Q: What does r2SCAN+D3(BJ)-ATM+SOC give for Sr4Cu4Sc3AlN4 (I4mm) (remark: doubtful: it includes the strain energy of another functional's geometry)?
A: The energy of formation is -0.59 eV/atom.

Q: What does PET-OMat-S (machine-learned potential) give for Sc4Ni4GaSi3 (P2/m)?
A: The transverse speed of sound in a polycrystal is 3.716 km/s and the elastic Debye temperature is 503.4 K.

Task: estimate the PET-OMat-S (machine-learned potential) result for NbV5 (P-3m1).
Answer: lowest optical phonon at the zone centre (negative if imaginary) 141.8 cm⁻¹

Q: What does PBEsol give for a (11-20) thin film of InAu2SbBi2 (approximately 9 Å thick, indexed in the ordered unit cell, with Ag on the outermost In sites)?
A: The work function is 4.25 eV.

Q: What does HSE03 give for the (001) surface of ScMnGe (P4/nmm) (13.4 Å film) (remark: doubtful)?
A: The work function is 2.92 eV.

Task: estimate the PBEsol+SOC result for Mo2CoNi (I4/mmm).
Answer: net moment 0.16 μB/atom

Task: estimate the HSE06 result for the (001) surface plane of barium triselenide (BaSe3) (Cmcm) (14.6 Å slab).
Answer: ionization energy 4.88 eV

Task: estimate the PBEsol result for aluminum orthoniobate (AlNbO4) (P2/c) (remark: doubtful).
Answer: hole mass (harmonic mean over directions) 2.068 m_e

Task: estimate the rev-vdW-DF2 result for Y3Rh2In (P4/mmm).
Answer: density of states within about 0.2 eV of the Fermi level 0.565 states/eV per atom

Task: estimate the PBEsol result for a neutral Ag vacancy in Ba6AgN (R-3) (32-atom cell).
Answer: density of states within about 0.4 eV of the Fermi level 1.238 states/eV per atom

Q: What does r2SCAN+rVV10 give for Ag3Sn (P6_3/mmc) (remark: doubtful: it includes the strain energy of another functional's geometry)?
A: The energy of formation is 0.00 eV/atom.
In the lab, Ag3Sn (Pmmn) shows a formation enthalpy of -18.8 kJ/mol (extrapolated from measurements at 327 to 427 K, at 298 K, by electromotive force measurements).

Q: What does HISS give for the NaMg2InSe4(100) surface (I-42m) (9.4 Å slab)?
A: The electron affinity is 3.88 eV.